Simulation summary

SrGe3S4 [Pm], at T = 300 K by DFT (r2SCAN) => median free path (heat carriers) 8.8 nm, median speed (heat carriers) 1.9 km/s, median lifetime (heat carriers) 4.9 ps
quadruple perovskite MnBi2Cs4Cl12 by r²SCAN+U+rVV10 (remark: without LO-TO splitting) => highest zone-center phonon 295 cm⁻¹
ZrCu2Ca2S5 [C2/m], at T = 300 K by DFT (r2SCAN) => lattice thermal conductivity (a) 1.3 W/(m K), lattice thermal conductivity (b) 2.7 W/(m K), lattice thermal conductivity (c) 1.2 W/(m K)
CaGa [Cmcm] by DFT (r2SCAN) => superconducting gap 0.15 meV, gap spread 170 %, London penetration depth 59 nm, coherence length 530 nm, Sommerfeld coefficient with phonon enhancement 3.4 mJ/(K² mol of formula units), states of both spins at Fermi level 0.45 per eV per atom
MnGe2O6 [P42/mnm], at T = 600 K by r²SCAN+U => lattice thermal conductivity (a) 14 W/(m K), lattice thermal conductivity (b) 14 W/(m K), lattice thermal conductivity (c) 20 W/(m K)
C16H6AuCuF10N2 [P1] by r²SCAN+rVV10 => spontaneous polarisation 1.8 μC/cm², switching barrier upper bound 0.3 meV/atom, polar well depth upper bound 0.3 meV/atom, ideal switching field upper bound 3.8 MV/cm, non-polar reference's energy above the crystal 0.3 meV/atom
paraelectric hexagonal yttrium manganite by r²SCAN+U (remark: without LO-TO splitting) => highest zone-center phonon 774 cm⁻¹; vs measured: YMnO3 (Pnma): highest zone-centre phonon 617.3 cm⁻¹ (powder, polarized micro-Raman at room temperature)
Sr2LaSbO6 [R-3], at 300 K by DFT (r2SCAN) => cubic forces at classical thermal displacements percent of harmonic 15, four phonon percent of heat carrying phonons scattering 24, tunnelling percent of conductivity 33